Q: What does BEEF-vdW against the same mixture relaxed again give for Al4 O7 Sr1 (C2/c) (compare: mixture)?
A: The ΔE vs. competing-phase mixture (BEEF-vdW) is -15 meV/atom.

Q: What does r2SCAN+rVV10 give for the (0001) surface of BiCuP2Se6 (R-3)?
A: The IP is 5.94 eV.

Q: What does r2SCAN+rVV10 give for orthorhombic CaZrO3 (Pnma)?
A: The ρ is 4.65 g/cm3, the signed distance to the hull of all other phases (positive above) is -20 meV/atom and the E_coh is 7.00 eV/atom.
In the lab, it shows a density of 4.621 g/cm³ (perovskite type, X-ray cell volume).

Q: What does the study of doping limits (r2SCAN+rVV10, against HSE06's band edges) give for stibioclaudetite (SbAsO3) (P21/c)?
A: The n-type pinning energy below the CBM is 1.156 eV and the lowest Fermi level attainable by p-type doping, referenced to the VBM is 0.87 eV.

Q: What does r²SCAN give for Hf48 Li1 (R32) (spin-restricted)?
A: The cell volume per atom is 22.1 Å3/atom.

Task: estimate the HSE06 result for Zn18NiW17N36 (P3m1).
Answer: computed band gap 0.74 eV

Q: What does r²SCAN give for the (211) surface of FeCo4Ni4 (I4/mmm)?
A: The E_surf is 2.56 J m-2.

Task: estimate the HSE06+D3 result for CdZn3S4 (P-43m).
Answer: magnetic moment 0.00 μB/atom

Task: estimate the r²SCAN result for Al4 Mn1 Ni15 (P4/mmm).
Answer: ρ 7.87 g/cm3, signed distance to the hull of all other phases (positive above) 5 meV/atom, E_coh 4.74 eV/atom and density of states at the Fermi level 0.52 per eV per atom

Q: What does r²SCAN give for the neutral Nb vacancy (V_Nb) in Li1 Nb1 O2 (P63/mmc)?
A: The M_tot(with vacancy) − M_tot(pristine) is 1 μB.

Q: What does r2SCAN0 give for Ca8 Cu1 O32 Sr23 (Pmmm)?
A: The enthalpy of formation is -2.90 eV/atom.

Task: estimate the r²SCAN result for a (0 0 1) slab of Mg5 Pd6 Zr1 (Immm).
Answer: vacuum work function 4.06 eV

Q: What does r²SCAN give for Dy1 Ge1 Pd1 (Imm2) (remark: 4f moments left out)?
A: The magnetic moment is 0.00 μB/atom.

Q: What does HSEsol give for As1 Mg1 P1 Sn1 (I212121)?
A: The cell volume per atom is 25.7 Å3/atom.

Q: What does r²SCAN give for MgSnTeO6 (P-31c)?
A: The bulk modulus B0 is 126 GPa.

Task: estimate the r2SCANh result for Ca7MgPd8Te8O48 (P-3).
Answer: ρ 5.39 g/cm3 and signed distance to the hull of all other phases (positive above) 7 meV/atom

Task: estimate the HSE06+D3 result for Ca1 F12 Sb2 (P-4m2).
Answer: enthalpy of formation -2.64 eV/atom

Task: estimate the r²SCAN result for TiAl2 (Cmmm).
Answer: cell volume per atom 15.7 Å3/atom
In the lab, TiAl2 (Cmmm) shows a volume of 16.09 Å³/atom (diffraction).

Task: estimate the r²SCAN result for a (0 1 0) slab of Ge1 Ni1 Sb1 (Pbca) (spin-restricted).
Answer: E_surf 0.73 J m-2

Task: estimate the the study of adsorption in HSE06+D4 (starting from r2SCAN's structures) result for a (0 0 1) slab of B1 W2 (I4/mcm).
Answer: H adsorption energy (HSE06+D4) -1.04 eV

Task: estimate the r²SCAN result for a (1 1 4) slab of La3 Ni4 Si4 (Immm) (spin-restricted).
Answer: E_surf 1.14 J m-2

Task: estimate the r²SCAN result for technetium dissolved at low concentration in B1 Pt1 (R-3m).
Answer: ΔH_sol(Tc on Pt site) 0.33 eV, solution energy of Tc on the Pt site at saturation 1.75 eV, relaxation volume of Tc on the Pt site -1.2 Å3 and binding energy between a vacancy and substitutional technetium on the platinum site 0.07 eV

Task: estimate the r2SCAN+rVV10 result for Cu2HgAlS4 (I-42m).
Answer: magnetic moment 0.00 μB/atom

Q: What does r²SCAN give for the (010) surface of Tb2Ir2Ga (C2/c)?
A: The E_surf is 1.40 J m-2.